Calculated properties

formula  symmetry  functional  remark  highest optical phonon frequency at Γ [cm⁻¹]  experimental value
Dy2Te4O11  C2/c, No. 15  HSE06 hybrid DFT  without LO-TO splitting  810  -
BaAg(SO4)2  C2/m, No. 12  r2SCAN meta-GGA  without LO-TO splitting  1298  -
schafarzikite-type NiSb2O4  -  r2SCAN meta-GGA  without LO-TO splitting  737  -
BaPbAl4O8  Pm, No. 6  HSE06 hybrid DFT  without LO-TO splitting  890  -
Li3Co3Ge6O16  P21  r²SCAN+U  without LO-TO splitting  748  -
fresnoite-type Rb2V3O8  -  r²SCAN+U  without LO-TO splitting  1012  -
CaAs2O6  P-31m  PBE0  without LO-TO splitting  776  -
ordered Cd0.75Zn0.25S  P-43m, No. 215  HSEsol  without LO-TO splitting  307  -
KIO4  I4_1/a, No. 88  HSE06 hybrid DFT  without LO-TO splitting  883  -
CaGeTe2  Pm, No. 6  HSE06 hybrid DFT  without LO-TO splitting  184  -
Na3SbS3  P2_13, No. 198  r²SCAN+rVV10  without LO-TO splitting  350  highest zone-centre phonon = 334 cm⁻¹ (powder, FT-Raman)
wolframite-type MnMoO4  P2/c  r²SCAN+U  without LO-TO splitting  831  MnMoO4 (C2/m): highest zone-centre phonon = 944 cm⁻¹ (powder, Raman spectroscopy)
MgSn(BO3)2  R-3, No. 148  r2SCAN meta-GGA  without LO-TO splitting  1247  -
Rb2Cd(CO3)2  R-3m, No. 166  r2SCAN meta-GGA  without LO-TO splitting  1400  -
Na2Er(CO3)(PO4)  P2_1/m, No. 11  PBE0  without LO-TO splitting  1674  -
AgBiW2O8  C2/m, No. 12  r²SCANh  without LO-TO splitting  934  -
SrW2O6  C2/m, No. 12  HSE06 hybrid DFT  without LO-TO splitting  796  -
Sr2BiVO6  Cmc2_1, No. 36  r²SCAN+U  without LO-TO splitting  849  -
alpha-SmB3O6  -  HSE06 hybrid DFT  without LO-TO splitting  1457  -
natisite-type Li2TiSiO5  -  r2SCAN meta-GGA  without LO-TO splitting  1007  -
yavapaiite-type BaGe(PO4)2  -  HSE06 hybrid DFT  without LO-TO splitting  1214  -
Cu4HfTe4  I-42m, No. 121  r2SCAN meta-GGA  without LO-TO splitting  214  -
zircon-type YVO4  -  r2SCAN meta-GGA  without LO-TO splitting  914  highest zone-centre phonon = 890 cm⁻¹ (spontaneous Raman)
delafossite CuGaO2  R-3m  r²SCANh  without LO-TO splitting  741  highest zone-centre phonon = 729 cm⁻¹ (rhombohedral delafossite, Raman spectroscopy)
Ba2ZnTeO6  Fm-3m, No. 225  r²SCAN0  without LO-TO splitting  756  -
InGeTe3  R-3  r2SCAN meta-GGA  without LO-TO splitting  280  -
La2MgTiO6  P2_1/c, No. 14  r2SCAN meta-GGA  without LO-TO splitting  712  highest zone-centre phonon = 722.2 cm⁻¹ (powder, Raman)
LiNbO3-type MgGeO3  -  r²SCANh  without LO-TO splitting  775  MgGeO3 (R-3): highest zone-centre phonon = 719 cm⁻¹ (powder, 293 K, Raman spectroscopy)
Ca2Hf7O16  R-3, No. 148  HSE06 hybrid DFT  without LO-TO splitting  805  -
YPtSb  F-43m, No. 216  r2SCAN meta-GGA  without LO-TO splitting  184  -
clinoenstatite (MgSiO3)  P2_1/c, No. 14  r2SCAN meta-GGA  without LO-TO splitting  1152  MgSiO3 (R-3): highest zone-centre phonon = 802 cm⁻¹ (powder, 293 K, Raman spectroscopy)
Mg5Te4S  I-4m2  HSEsol  without LO-TO splitting  319  -